Calculations on copper hafnium sulfide (Cu2HfS3) (P21/m) with r2SCAN yield a theoretical band gap of 0.71 eV. With PBE0, we obtain for cesium lithium cerium chloride (CsLi2CeCl6) (R-3) a net spin moment of 0.10 μ_B/atom. Calculations on TiSi2C3 (P3m1) (at 5 GPa) with GW (G₀W₀@PBE) yield a theoretical band gap of 1.73 eV. With PBEsol, we obtain for ScRhPt2 intermetallic (P4/mmm) (-1% [100] uniaxial strain) a near-Fermi-level density of states (DOS, window half-width ≈ 0.2 eV) of 0.803 states/eV per atom, an average Fermi velocity of 4.378 10⁵ m/s, an energy difference ΔE with respect to the unstrained lattice of 1.075 meV atom⁻¹ and a tension-positive uniaxial stress of -2.236 GPa. Calculations on CoNi intermetallic (Pm-3m) with r2SCAN+SOC yield a near-Fermi-level density of states (DOS, window half-width ≈ 0.2 eV) of 1.123 states/eV per atom, a maximum site-projected spin moment of 1.976 μ_B and a magnitude of the largest atomic orbital magnetic moment of 0.084 μ_B. Experiment gives CoNi (alloy, Fm-3m) an ordered moment of 1.8 μB (for Co, neutron diffuse scattering). With HSE06, we obtain for MnCaSi2O6 (R-3) (uniaxial [11-20] strain of -3%, laterally clamped) a net spin moment of 0.50 μ_B/atom. Calculations on NbAu5 intermetallic (P2/m) with r2SCAN+D3(BJ)-ATM yield a near-Fermi-level density of states (DOS, window half-width ≈ 0.4 eV) of 0.709 states/eV per atom. With rSCAN, we obtain for NiRu2Al3 intermetallic (P-3m1) (remark: doubtful: it includes the strain energy of another functional's geometry) an E_f of -0.76 eV per atom. With HSE06, we obtain for zinc silicide (Zn2Si) (R-3m) a volume per atom of 16.7 Å3/atom. With SCAN, we obtain for RuMo2Al intermetallic (Ama2) a near-Fermi-level density of states (DOS, window half-width ≈ 0.2 eV) of 0.682 states/eV per atom. With HSE06, we obtain for ordered Sc0.5Ga0.5N (Pmm2) (lattice parameters set to ScInN2 values) a theoretical minimum vertical band gap of 1.793 eV. Calculations on AlB2P2As (I-4m2) with r2SCAN+D4 yield a hole conductivity effective mass (directional harmonic mean) of 0.286 m₀. Calculations on FeGa intermetallic (Pm-3m) with MS-PBEl yield a volume per atom of 12.5 Å3/atom. Experiment gives FeGa (R-3m) a volume of 13.33 Å³/atom (diffraction). With PET-OMat-S+D3(BJ) (machine-learned potential), we obtain for beta-GaSe (P63/mmc) (biaxial ε∥ = +1%, (10-10) plane) (remark: without LO-TO splitting) a top zone-centre optical mode of 298 1/cm. In the lab, unstrained GaSe (hexagonal layered (beta), P63/mmc) shows a highest zone-centre phonon of 306.4 cm⁻¹ (single crystal, Raman scattering). Calculations on SrCaHf2O6 (Pmc21) with r2SCAN yield an electron effective mass of 0.75 m₀. With r2SCAN+rVV10, we obtain for ZrIrPtNi intermetallic (Pmmm) a volume per atom of 14.8 Å3/atom. Calculations on cesium potassium sulfide (CsKS) (P42/mmc) (lattice parameters set to CsRbS values) with HSE06 yield a theoretical band gap of 2.54 eV. Calculations on rubidium iron selenide (RbFeSe2) (C2/c) (biaxial ε∥ = +0.8%, (010) plane) with PBEsol yield a net spin moment of 0.00 μ_B/atom. Calculations on radium indium hydride (RaIn2H6) (R3m) with N12 yield a hole conductivity effective mass (directional harmonic mean) of 1.191 m₀. With RPA@r2SCAN, we obtain for barium hafnium arsenide (BaHfAs2) (R-3m) an E_f of -1.17 eV per atom. Calculations on corundum-type Ga2O3 with CAM-B3LYP yield a theoretical minimum vertical band gap of 8.111 eV. Experimentally, it has a smallest direct gap of 5.32 eV (corundum). Calculations on ZnLiPO4 (I-4) with r2SCAN yield a calculated density of 3.372 g/cc, a mean nearest-neighbour distance of 1.664 Å, a lattice parameter along the a axis of 4.716 Å, a unit-cell edge length c of 7.408 Å and an average distance from the O site to its first coordination shell of 1.540 Å. With r2SCAN, we obtain for Ga4AlP4Sb (Imm2) a hole conductivity effective mass (directional harmonic mean) of 0.309 m₀. Calculations on ordered RhAsSe0.75S0.25 (Cm) with PBEsol yield a speed of sound (shear waves, polycrystal) of 3.157 km s⁻¹ and a Debye temperature (elastic) of 403.0 K.